Compound; Symmetry; Case; Functional; Remark; Result; experimental value
Fe5Ni intermetallic; R-3m, no. 166; +1.6% (11-20) biaxial strain; MACE-MPA-0 (machine-learned potential); -; "ΔE vs. the undeformed cell -0.439 meV atom⁻¹; mean biaxial stress (tension positive) -0.514 GPa"; -
ZrN; P-6m2; -; PET-OMAD-S (machine-learned potential); -; average volume per atom 12.0 Å3/atom; ZrN (Fm-3m): volume = 11.99 Å³/atom (diffraction)
PtInAl2 intermetallic; P-3m1, no. 164; -; PET-OMAD-S (machine-learned potential); -; ΔEf -0.43 eV per atom; -
Al5N4As; I-4, no. 82; -; PBEsol; -; Debye temperature ΘD from the average sound velocity 703.5 K; -
cubic perovskite AlLaO3; -; +3% [111] uniaxial strain; PBEsol; -; "cell parameter a 3.795 Å; ρ 6.501 g/cm^3; mean nearest-neighbor separation 2.049 Å; minimum distance from O to its nearest neighbors 1.898 Å; longest O bond length in the first coordination shell 1.898 Å; ⟨ε⊥⟩ -0.552 %"; "unstrained AlLaO3 (perovskite, Pm-3m): a = 3.778 Å; unstrained AlLaO3 (pseudocubic perovskite, R-3c): density = 6.51 g/cm³ (single crystal, 298 K)"
anti-Ruddlesden–Popper Bi2Ca4O; -; -; HSE06; -; calculated minimum direct energy gap 1.812 eV; -
B2 NiAl; Pm-3m; at 2.5 GPa; r2SCAN; -; calculated Eg 0.00 eV; NiAl (CsCl structure, Pm-3m) at ambient pressure: band gap = 0 eV (metallic, no gap)
ilmenite-type MnSnO3; R-3, no. 148; pressurized to 7.5 GPa; PBEsol; -; net spin moment 0.00 Bohr magnetons per atom; -
CuCoGeSi; Pm, no. 6; -; MACE-MPA-0 (machine-learned potential); -; ΔEf -0.16 eV per atom; -
AlInAsSb; R3m, no. 160; -; LDA; doubtful: the gap is so narrow that the bands may be crossed or inverted; calculated Eg 0.10 eV; -
Mo4S7Se; Pm, no. 6; +2.25% [010] uniaxial strain; PBE+D3(BJ); -; "cell parameter a 5.448 Å; unit-cell edge length b 3.235 Å; length of lattice vector c 12.14 Å; ρ 5.335 g/cm^3; mean nearest-neighbor separation 2.403 Å; minimum distance from Se to its nearest neighbors 2.516 Å"; -
4H-ZnS; P6_3mc, no. 186; +3% [11-20]/[1-100] shear strain; PBEsol; -; "ΔE vs. the undeformed cell 1.821 meV atom⁻¹; τ_shear 1.012 GPa"; -
Co2NiIn3 intermetallic; P-3m1, no. 164; -; TPSS; -; "DOS near EF (about ±0.2 eV) 0.419 states/eV per atom; spin polarization P close to the Fermi level -0.19 %; largest atomic spin magnetic moment 0.923 μB"; -
Ta2Nb3N5; R-3m; at 10 GPa; PBEsol; -; DOS near EF (about ±0.2 eV) 0.426 states/eV per atom; -
rhombohedral BiAlO3; R3c; -1.2% uniaxial strain along [0001]; GLLB-SC; doubtful: the k-points may have missed a band edge, or a crossing of bands; hole effective mass mh* harmonically averaged over directions 1.749 m0; -
mercury zinc telluride (HgZn5Te6); Cm, no. 8; -3% (100) biaxial strain; r2SCAN; -; average electron effective mass 0.10 m0; -
MgCd3S2Se2; Cmm2, no. 35; -; PBEsol; -; ΔEf -0.76 eV per atom; -
rubidium nickel telluride (Rb2NiTe2); Immm, no. 71; -2% [010] uniaxial strain; AM05; -; average volume per atom 33.2 Å3/atom; -
Al2NP; R3m, no. 160; -; PBEsol; -; "cell parameter a 3.445 Å; length of lattice vector c 17.44 Å; ρ 2.749 g/cm^3; mean nearest-neighbor separation 2.027 Å; minimum distance from Al to its nearest neighbors 1.901 Å; longest Al bond length in the first coordination shell 2.054 Å"; -
Sn3Si7; I-4m2; +1.5% uniaxial strain along [001], other dimensions held; r2SCAN; -; calculated Eg 0.00 eV; -
hafnium zirconium oxide (HfZrO4); P-4m2, no. 115; +1% biaxial strain parallel to (110), zero out-of-plane strain; GW (G₀W₀@PBE); -; calculated minimum direct energy gap 5.850 eV; -
scandium tantalum oxide (ScTaO4); Cmc2_1, no. 36; -; SevenNet-l3i5 (machine-learned potential); without LO-TO splitting; maximum zone-center phonon frequency (no LO-TO splitting) 957 cm-1; -
molybdenum nitride (MoN); P-6m2, no. 187; in the NbN lattice; AM05; -; "DOS near EF (about ±0.2 eV) 0.590 states/eV per atom; Fermi velocity averaged over the Fermi surface 5.779 10⁵ m/s"; -
cobalt tin sulfide (Co3Sn2S2); R-3m, no. 166; ferromagnetic; PBE; doubtful: it includes the strain energy of another functional's geometry; ΔEf -0.33 eV per atom; -
copper indium gallium oxide (Cu2InGaO4); P2/m, no. 10; uniaxial ε_[100] = -3%, ε⊥ = 0; PET-MAD-S 1.6 (machine-learned potential); -; lowest optical-branch frequency at the BZ center (negative for an imaginary mode) 44.44 cm-1; -
lanthanum telluride (LaTe3); -; ultrathin sheet, ε_biax = +0.5% in plane; PBE; -; calculated Eg 0.00 eV; -
beta-NaFeO2-type MgSiN2; -; -; AM05; -; hole effective mass mh* harmonically averaged over directions 1.387 m0; -
sodium strontium osmium sulfide (NaSr2OsS6); Fm-3m, no. 225; -; LDA; -; calculated Eg 0.00 eV; -
LiPdAl2 intermetallic; Fm-3m, no. 225; -; PBEsol; -; lowest optical-branch frequency at the BZ center (negative for an imaginary mode) 198.8 cm-1; -
hafnium palladium silicide (HfPdSi4); F222, no. 22; pressurized to 20 GPa; CHGNet 0.3.0 (machine-learned potential); -; average volume per atom 13.7 Å3/atom; -
VTeF2; P4/mmm, no. 123; -; WC; "not the ground state; without LO-TO splitting"; maximum zone-center phonon frequency (no LO-TO splitting) 604 cm-1; -
scandium indium gallium oxide (Sc2InGaO6); R3, no. 146; -; revPBE; doubtful; hole effective mass mh* harmonically averaged over directions 1.492 m0; -